Simulation summary

| Formula | Space group | Case | measured | Functional | Remark | Result |
|---|---|---|---|---|---|---|
| PtFe$_7$ | Cmmm | - | - | PBE | - | N(E) within ~0.2 eV of E$_F$ 0.617 states/eV per atom; spin polarization near the Fermi level -15.91 %; largest local spin magnetic moment μ$_{spin}$ 2.632 μB |
| SnGe | P63mc | - | - | PBEsol | - | N(E) within ~0.2 eV of E$_F$ 0.039 states/eV per atom |
| Ga$_3$PSb$_2$ | P3m1 | - | - | LDA | - | N(E) within ~0.2 eV of E$_F$ 0.045 states/eV per atom |
| 1T-titanium(IV) telluride | - | - | - | PBE+D3(BJ) | - | N(E) within ~0.2 eV of E$_F$ 0.474 states/eV per atom; ⟨v$_F$⟩ 4.586 10⁵ m/s; isotropically averaged Drude plasma energy 3.478 eV; ω$_p$ (basal plane) 3.941 eV; (ρλ)_avg over directions 20.50 10⁻¹⁶ Ω m²; basal-plane resistivity scaling figure of merit (ρ$_{0λ}$) 15.94 10⁻¹⁶ Ω m² |
| CuCoGe$_2$ | Pnnm | - | - | RPBE | - | N(E) within ~0.2 eV of E$_F$ 0.597 states/eV per atom |
| iron monoaluminide (FeAl) | Pm$\bar{3}$m | biaxial ε$_∥$ = +2.4%, (001) plane | unstrained FeAl (Pm-3m): ordered moment 0 μB (for Fe) | PBEsol | - | N(E) within ~0.2 eV of E$_F$ 1.108 states/eV per atom; ⟨v$_F$⟩ 3.005 10⁵ m/s; spin polarization near the Fermi level -75.92 %; largest local spin magnetic moment μ$_{spin}$ 0.764 μB; strain energy 10.74 meV/atom; average in-plane stress (tensile positive) 5.796 GPa |
| fluorite-type chromium(II) hydride | - | - | - | WC | not the ground state; doubtful | N(E) within ~0.2 eV of E$_F$ 0.616 states/eV per atom |
| antiperovskite GaCr$_3$N | Pm$\bar{3}$m | -1.5% [111] uniaxial strain | - | TPSS | - | N(E) within ~0.2 eV of E$_F$ 1.003 states/eV per atom |
| AlTlHfP$_2$ | P$\bar{4}$m2 | - | - | r2SCAN+rVV10 | - | N(E) within ~0.2 eV of E$_F$ 0.730 states/eV per atom |
| CoCd2TeO6 | Fm-3m | on the lattice of CoPb2TeO6 | - | revTPSS | - | N(E) within ~0.2 eV of E$_F$ 0.608 states/eV per atom; spin polarization near the Fermi level -93.78 %; largest local spin magnetic moment μ$_{spin}$ 2.622 μB |
| PtTaTe$_4$ | P2/m | - | - | r2SCAN | - | N(E) within ~0.2 eV of E$_F$ 0.561 states/eV per atom |
| IrPtSi2 | P21/m | +1.5% biaxial strain in the (010) plane | - | PBEsol | - | N(E) within ~0.2 eV of E$_F$ 0.160 states/eV per atom; strain energy 7.600 meV/atom; average in-plane stress (tensile positive) 5.400 GPa |
| NiBN$_2$ | P$\bar{3}$m1 | under 8 GPa | - | LDA | - | N(E) within ~0.2 eV of E$_F$ 0.288 states/eV per atom |
| TaWTe4 | - | sheet | - | LDA | - | N(E) within ~0.2 eV of E$_F$ 0.671 states/eV per atom |
| tantalum(IV) selenide (TaSe$_2$) | - | 2D slab | - | PBEsol | - | N(E) within ~0.2 eV of E$_F$ 0.594 states/eV per atom |
| ordered TaAs$_{0.5}$P$_{0.5}$ | Imm2 | +2.25% [100] uniaxial strain | - | PBEsol | doubtful | N(E) within ~0.2 eV of E$_F$ 0.141 states/eV per atom |
| TiZrHfN$_3$ | P3m1 | biaxially strained by +1.5% in the (0001) plane, cell otherwise fixed | - | PBE | - | N(E) within ~0.2 eV of E$_F$ 0.374 states/eV per atom; strain energy 8.613 meV/atom; average in-plane stress (tensile positive) 8.220 GPa |
| Mo3Si | Fm-3m | - | - | RPBE+SOC | - | N(E) within ~0.2 eV of E$_F$ 0.731 states/eV per atom; ⟨v$_F$⟩ 4.322 10⁵ m/s |
| RuNiCuAl2 | I4mm | - | - | WC | - | N(E) within ~0.2 eV of E$_F$ 0.533 states/eV per atom |
| NbTaSe$_3$ | P2$_1$/m | +3% [010] uniaxial strain | - | PBE | - | N(E) within ~0.2 eV of E$_F$ 0.437 states/eV per atom; strain energy 5.654 meV/atom; uniaxial stress σ (positive in tension) 3.431 GPa |
| CuPt$_3$ | Pmmm | - | - | LAK | - | N(E) within ~0.2 eV of E$_F$ 1.264 states/eV per atom |
| VNbO4 | Cmmm | at 4 GPa | - | PBE | - | N(E) within ~0.2 eV of E$_F$ 0.555 states/eV per atom; spin polarization near the Fermi level 82.41 %; largest local spin magnetic moment μ$_{spin}$ 1.462 μB |
| Ni$_2$SrAs$_2$ | P4/nmm | with the lattice vectors of SrPt$_2$As$_2$ | - | PBE | - | N(E) within ~0.2 eV of E$_F$ 0.734 states/eV per atom |
| NiAgCu2 | P2 | +3% biaxial strain in the (001) plane | - | PBEsol | - | N(E) within ~0.2 eV of E$_F$ 0.539 states/eV per atom; strain energy 19.08 meV/atom; average in-plane stress (tensile positive) 7.558 GPa |
| ordered PtGe$_{0.25}$Si$_{0.75}$ | Pm | biaxial ε$_∥$ = -3.6%, (100) plane | - | LDA | - | N(E) within ~0.2 eV of E$_F$ 0.275 states/eV per atom; strain energy 33.09 meV/atom; average in-plane stress (tensile positive) -9.329 GPa |
| Hf5C2N3 | C2/m | -3% biaxial strain in the (001) plane | - | PBE | - | N(E) within ~0.2 eV of E$_F$ 0.227 states/eV per atom; average in-plane stress (tensile positive) -19.48 GPa |
| ReMoP$_2$Cl$_2$ | Cm | biaxially strained by -4.5% in the (100) plane, cell otherwise fixed | - | LDA | - | N(E) within ~0.2 eV of E$_F$ 0.457 states/eV per atom |
| TaNbS2Te2 | P3m1 | - | - | r2SCAN+rVV10 | - | N(E) within ~0.2 eV of E$_F$ 1.005 states/eV per atom |
| GaCuK$_2$H$_6$ | Fm$\bar{3}$m | under 3 GPa | - | PBE | - | N(E) within ~0.2 eV of E$_F$ 0.107 states/eV per atom |
| SnCuO$_2$ | - | 2D slab, +1.5% in-plane biaxial strain | - | PBEsol | doubtful: the average over energy may be far from the value at the Fermi level itself, and can even change the other way | N(E) within ~0.2 eV of E$_F$ 0.320 states/eV per atom |
| L11 CuPt | R$\bar{3}$m | biaxially strained by +1% in the (0001) plane, cell otherwise fixed | - | PBE | doubtful | N(E) within ~0.2 eV of E$_F$ 0.457 states/eV per atom |
| NbSnHfS$_6$ | P3m1 | - | - | LDA | - | N(E) within ~0.2 eV of E$_F$ 0.280 states/eV per atom |